[r2SCAN+SOC] CdTe, under uniaxial strain of +1% in the [111] direction: volume = 35.4 Å³/atom; vs experimental value: unstrained CdTe (F-43m): volume = 34.01 Å³/atom (diffraction)
[PBEsol] BaSrHf2O6 (Fm-3m): electron effective mass = 0.46 m₀
[PBEsol] half-Heusler HfCoBi (F-43m): formation energy per atom = -0.43 eV atom⁻¹
[PET-OMat-S (machine-learned potential)] CuAgBr2 (R3m), -2% uniaxial strain along [0001]: volume = 26.7 Å³/atom
[PBEsol] cubic perovskite BaMoO3 (Pm-3m): N(E) within ~0.2 eV of E_F = 0.370 states/eV per atom, polycrystalline shear modulus in the Voigt-Reuss-Hill approximation = 96.73 GPa, Young's modulus (Voigt–Reuss–Hill average) = 249.4 GPa, elastic stiffness coefficient c11 = 336.5 GPa, elastic stiffness coefficient c12 = 127.4 GPa, elastic stiffness coefficient c44 = 91.85 GPa; vs experimental value: shear modulus = 94 GPa (cubic perovskite)
[PBE+U] TlNiHf2F11 (P-1): unit-cell edge length a = 5.506 Å, cell parameter along the b axis = 5.742 Å, unit cell dimension c = 7.751 Å
[GFN1-xTB (tight binding)] CuPt-ordered Ga2PAs (R3m), +2% biaxial strain in the (0001) plane: lowest q = 0 optical phonon frequency ν_opt (minus sign if imaginary) = 59.36 cm⁻¹
[PET-OMAD-S (machine-learned potential)] 27R-SiC (R3m), under uniaxial strain of -1.5% in the [1-100] direction: energy relative to the unstrained structure = 3.306 meV/atom, uniaxial tensile stress (negative in compression) = -6.742 GPa
[r²SCAN] ZrCl4 (P2/c), under uniaxial strain of -3% in the [010] direction (remark: doubtful): harmonic average of the effective mass of holes over crystal directions = 1.753 m₀
[r²SCAN] RuGe (Pm-3m): bulk modulus B = 240 GPa
[PBE] Ta2NbVSi2 (P3m1): volume = 16.9 Å³/atom
[PET-OMat-S (machine-learned potential)] NaNiO2 (P2_1/c), +2% (001) biaxial strain: energy relative to the unstrained structure = 5.030 meV/atom, average in-plane stress (σ_xx + σ_yy)/2 (tensile > 0) = 3.818 GPa
[PET-MAD-S 1.6 (machine-learned potential)] HgSiNP (P-6m2) (remark: doubtful: it includes the strain energy of another functional's geometry): formation energy per atom = 1.19 eV atom⁻¹
[PBE] Ru2Au2CdGe (P-6m2): formation energy per atom = 0.27 eV atom⁻¹
[PBE] delta-TaN (remark: doubtful): N(E) within ~0.2 eV of E_F = 0.381 states/eV per atom
[SCAN] Ba2PNbO6 (P4/mmm): calculated energy gap = 0.00 eV
[MACE-MPA-0 (machine-learned potential)] Li4Cu4PAs3 (Amm2): volume = 15.4 Å³/atom
[r2SCAN+rVV10] Re2O4Cl5 (P1), +1.5% (001) biaxial strain: unit-cell edge length a = 5.614 Å, cell parameter along the b axis = 6.017 Å, unit cell dimension c = 7.670 Å, ρ_calc = 4.270 g/cc, mean nearest-neighbor separation = 1.960 Å, shortest Cl nearest-neighbour distance = 2.196 Å; vs experimental value: Re2O4Cl5 (P1): a = 5.78, b = 6.02 Å (crystal structure determination, on the paper's own axes)
[HSE06] Ge3SiO8 (C2/m): calculated minimum direct band gap = 4.272 eV
[PBE] VZn2Al (P4/mmm), -1% (100) biaxial strain: lowest q = 0 optical phonon frequency ν_opt (minus sign if imaginary) = 163.6 cm⁻¹
[PBE] NbMoV2Se8 (Pmmm) (remark: doubtful): largest local magnetic moment (spin contribution) = 1.016 μB
[PBEsol] Pt6Si2Ge (P-6), +5.4% shear strain between [0001] and [11-20]: N(E) within ~0.2 eV of E_F = 0.204 states/eV per atom, energy relative to the unstrained structure = 11.76 meV/atom, shear stress τ = 4.649 GPa
[HSE06@PBE] Sn2SeTe, sheet, isotropic in-plane strain of +3%: calculated energy gap = 1.28 eV
[LAK] TiN, (110) biaxial strain, ε_∥ = +2%, ε_⊥ = 0: N(E) within ~0.2 eV of E_F = 0.417 states/eV per atom, mean magnitude of the group velocity on the Fermi surface = 7.177 10⁵ m/s
[PBE] Ag3Cl2Br (P-6m2) (remark: without LO-TO splitting): ω_max(Γ) = 190 cm⁻¹
[PBE] GaS, sheet: E_vac − E_VBM = 6.22 eV
[PBEsol] HfWO5 (Pmc21): ρ_calc = 6.214 g/cc, mean nearest-neighbor separation = 1.847 Å, unit-cell edge length a = 3.539 Å, cell parameter along the b axis = 11.11 Å, unit cell dimension c = 6.010 Å, average nearest-neighbor distance at the 4-coordinate Hf site = 1.958 Å
[PBEsol] cubic perovskite CaTiO3: calculated minimum direct band gap = 2.279 eV; vs experimental value: CaTiO3 (orthorhombic perovskite, Pnma): smallest direct gap = 3.5 eV (Gamma-Gamma, approximate)
[PBE] HfMoSi2C4 (P3m1), -1% (0001) biaxial strain (remark: doubtful): N(E) within ~0.2 eV of E_F = 0.260 states/eV per atom
[r²SCAN] TaNb2W3C5 (Cm), +1% (010) biaxial strain: unit-cell edge length a = 5.473 Å, cell parameter along the b axis = 9.341 Å, unit cell dimension c = 5.422 Å, ρ_calc = 12.49 g/cc, mean nearest-neighbor separation = 2.120 Å, shortest C nearest-neighbour distance = 2.064 Å
[PBE] Hf3Ti3C4 (P3m1): calculated energy gap = 0.00 eV
[PBEsol] Cr2MnP3 (P-3m1), at the lattice parameters of Cr2MnAs3: mean nearest-neighbor separation = 2.477 Å, average nearest-neighbor distance at the 6-coordinate P site = 2.482 Å